{"compound": "Zr4NbGe2Si", "space_group": "I4/mcm, No. 140", "method": "DFT (PBEsol)", "K_0 [GPa]": 143}
{"compound": "Sb2Te5", "space_group": "R-3m", "method": "r2SCAN meta-GGA", "degree of current spin polarization (negative when minority-spin dominated) [%]": 0.00, "smallest principal plasma frequency [eV]": 7.12, "ħω_p (largest principal component) [eV]": 10.19, "resistivity × mean free path (ρλ) [10⁻¹⁶ Ω m²]": 8.6, "best-axis resistivity scaling figure of merit ρ_0 × λ [10⁻¹⁶ Ω m²]": 6.0, "product of bulk resistivity and mean free path along the least favourable axis [10⁻¹⁶ Ω m²]": 10.9}
{"compound": "ScTiO3", "space_group": "Cc, No. 9", "method": "HSE06 hybrid DFT", "calculated E_g [eV]": 2.19}
{"compound": "BaPtSe3", "space_group": "P63/mmc, No. 194", "system": "(10-10) slab", "method": "r2SCAN+rVV10", "surface energy per unit area [J/m2]": 0.39}
{"compound": "LuSi3O", "space_group": "P-3m1, No. 164", "method": "r2SCAN+rVV10", "volume [A^3/atom]": 17.6}
{"compound": "La4TiNb3VO15", "space_group": "C2/m, No. 12", "method": "r2SCAN meta-GGA", "ΔH_f [eV per atom]": -3.25}
{"compound": "LaSbSiO6", "space_group": "P-6c2", "system": "temperature: 300", "method": "Boltzmann equation in r2SCAN", "r2SCAN BTE lattice thermal conductivity at 300 K, averaged over x, y and z [W/m-K]": 12.61, "minimum over directions of the r2SCAN lattice thermal conductivity (LTC) at 300 K [W/m-K]": 12.2, "ratio of largest to smallest principal lattice thermal conductivity at 300 K from the phonon Boltzmann equation at the r²SCAN level": 1.05, "r2SCAN Boltzmann-equation mean phonon linewidth relative to frequency at 300 K [%]": 0.92, "off-diagonal share of the lattice thermal conductivity at 300 K from r2SCAN Boltzmann transport [%]": 1.81}
{"compound": "BeTaN2", "space_group": "P63mc, No. 186", "method": "r2SCAN meta-GGA", "remark": "the magnetic order is undecided", "magnetic moment per atom [Bohr magnetons per atom]": 0.19}
{"compound": "VSi2", "space_group": "Fddd, No. 70", "system": "(111) slab", "method": "r2SCAN meta-GGA", "surface energy per unit area [J/m2]": 2.09}
{"compound": "Ta5Ge3", "space_group": "I4/mcm, No. 140", "method": "r2SCAN, from the Fermi surface", "⟨ω_p⟩ [eV]": 3.94}
{"compound": "cubic ZnTe", "method": "Meep, on r2SCAN with the gap of HSE06", "wire-grid polarisation extinction ratio for 248 nm light [dB]": 44.9, "wire-grid polarizer transmittance at 248 nm [%]": 28}
{"compound": "Y5Ge3", "space_group": "P63/mcm", "method": "r2SCAN meta-GGA", "volume [A^3/atom]": 25.2}
{"compound": "InSbSe3", "space_group": "Pnma, No. 62", "method": "HSE06+D3", "calculated E_g [eV]": 1.49, "observed": "band gap = 0.92 eV (optical measurement)"}
{"compound": "ScZr2", "space_group": "Immm", "system": "spin-orbit: if heavy", "method": "linear response in r2SCAN", "electron-phonon mass enhancement parameter λ": 0.97}
{"compound": "KYO2", "space_group": "R-3m, No. 166", "method": "DFT (PBEsol)", "ρ [g cm⁻³]": 4.23, "ΔE vs. competing phases [meV per atom]": -130}
{"compound": "Mn2Sb2O7", "space_group": "P31", "method": "r2SCAN+U", "K_0 [GPa]": 132}